Computed values

crystal & symmetry & case & measured & method & remark & result \\
\hline
K2CdGeS4 & C2 & on the lattice of K2CdSnS4 & - & PET-OMAD-S+D3(BJ) (machine-learned potential) & without LO-TO splitting & highest optical phonon frequency at Γ 377 cm⁻¹ \\
orthorhombic Sr$_{2}$Ru$_{2}$NiIrAs$_{4}$ & No. 21 & under biaxial strain of -2.4% in the (010) plane & - & HISS & - & atomic volume 18.9 A^3/atom \\
Pd2SSe & P-4m2 & - & - & PET-OMAD-S (machine-learned potential) & - & atomic volume 19.8 A^3/atom \\
orthorhombic NaMg$_{2}$InSe$_{2}$S$_{2}$ & No. 42 & - & - & HSE06 & - & mass per unit volume 3.212 g/cm³; mean nearest-neighbour distance 2.533 angstrom; a-axis lattice constant 8.511 angstrom; b 8.715 angstrom; unit-cell parameter c 11.39 angstrom; average nearest-neighbor distance around Se (CN = 4) 2.636 angstrom \\
B1 lead sulfide & - & - & volume 26.06 Å³/atom (250 K, diffraction) & LDA & - & atomic volume 24.5 A^3/atom \\
Cd4Bi6O13 & Amm2 & on the lattice of Ca4Bi6O13 & - & HSE06 & - & computed min. direct gap 3.008 eV \\
tungstenite (tungsten disulfide) & No. 194 & - & - & PBEsol on HSE06 bands + SOC & - & electron mobility (directional average, 300 K) 213.6 cm²/(V s); basal-plane electron mobility at 300 K 214.0 cm²/(V s); electron mobility μ$_{e}$ in the c direction at 300 K 212.9 cm²/(V s); electron mobility along the stress direction at 300 K 214.0 cm²/(V s); electron mobility μ$_{e}$ at 300 K averaged over directions normal to the stress axis 213.4 cm²/(V s); direction-averaged hole drift mobility at 300 K 865.7 cm²/(V s) \\
Th4N4BrF3 & I4mm & - & - & PBEsol & - & atomic volume 17.3 A^3/atom \\
Mg2PtCu & Cmmm & on the lattice of Mg2PtPd & - & PBEsol & doubtful & average Fermi velocity 8.322 10⁵ m/s \\
trigonal Ba$_{2}$Al$_{3}$InO$_{8}$ & No. 143 & - & - & r2SCAN & - & conduction-band effective mass 0.49 m_e \\
orthorhombic PbSnSSe & No. 25 & - & - & LDA & - & K$_{0}$ 52 GPa \\
rhombohedral NiRhF$_{6}$ & No. 148 & - & - & PBEsol & - & net magnetic moment μ 0.37 μB per atom \\
aluminum arsenide & - & - & refractive index 3.178 (zincblende, 298 K, at band-gap photon energy) & HSE06+BSE & - & refractive index at 589 nm including excitonic effects 3.411 \\
tetragonal Sr$_{2}$Fe$_{2}$OS$_{2}$Cl$_{2}$ & No. 139 & uniaxially strained by -2% along [001] & - & r2SCAN+rVV10 & - & computed band gap 0.00 eV \\
LaCuO2 & P63/mmc & - & - & SCAN & doubtful: it includes the strain energy of another functional's geometry & formation enthalpy -2.59 eV/atom \\
orthorhombic V$_{2}$W & No. 69 & - & - & PBEsol & - & average DOS within approximately ±0.4 eV of the Fermi level 1.164 states/eV per atom \\
MoPt4 & I4/m & - & - & r2SCAN & - & average DOS within approximately ±0.2 eV of the Fermi level 0.875 states/eV per atom; orientationally averaged unscreened plasma frequency 4.055 eV; in-plane Drude plasma frequency 4.057 eV; ω$_{p}$ ∥ c 4.053 eV; ρ × λ (directional average) 12.11 10⁻¹⁶ Ω m²; basal-plane ρλ 11.95 10⁻¹⁶ Ω m² \\
hexagonal dicobalt silicide & No. 189 & cell parameters taken from Pd$_{2}$Si & unstrained Co2Si (Pnma): band gap 0 eV (metallic, no gap) & r2SCAN+rVV10 & - & computed band gap 0.00 eV \\
CdHg2ZnTe4 & I-4 & - & - & MACE-MPA-0 (machine-learned potential) & - & K$_{0}$ 36 GPa \\
tetragonal Cu$_{2}$SiO$_{4}$ & No. 122 & under biaxial strain of +0.8% in the (001) plane & - & PBEsol & - & average DOS within approximately ±0.4 eV of the Fermi level 0.857 states/eV per atom; spin polarization P close to the Fermi level -24.13 %; maximum site-projected spin moment 0.337 μB \\
monoclinic Si$_{2}$TeS$_{3}$ & No. 5 & - & - & PBEsol & - & harmonic mean of the directional hole effective masses 1.251 m_e; modulus of rigidity (Hill average) 16.21 GPa; aggregate Young's modulus Y (VRH) 39.60 GPa; ω$_{max}$(Γ) of the simulation cell 518.7 cm⁻¹; alloy formation enthalpy from the I$\bar{4}$2d parent compounds SiS$_{2}$ and SiTe$_{2}$ 26.71 meV per atom; Poisson's ratio (Voigt–Reuss–Hill average) 0.222 \\
rhombohedral B$_{5}$PAsSb$_{3}$ & No. 160 & under biaxial strain of +0.75% in the (10$\bar{1}$0) plane & - & PBEsol+D3(BJ) & - & computed min. direct gap 1.054 eV \\
orthorhombic WPt$_{2}$ & No. 71 & under biaxial strain of +1% in the (001) plane & - & HSE12 & - & average DOS within approximately ±0.2 eV of the Fermi level 0.385 states/eV per atom; average Fermi velocity 7.536 10⁵ m/s; strain-induced change in total energy 6.058 meV per atom; avg. in-plane stress (+ = tension) 6.391 GPa \\
ThCr2Si2-type LaCo$_{2}$P$_{2}$ & - & - & ordered moment 0.44 μB (tetragonal ThCr2Si2-type, for Co, neutron powder diffraction) & LDA & - & average DOS within approximately ±0.2 eV of the Fermi level 0.822 states/eV per atom; spin polarization P close to the Fermi level 15.98 %; maximum site-projected spin moment 0.417 μB \\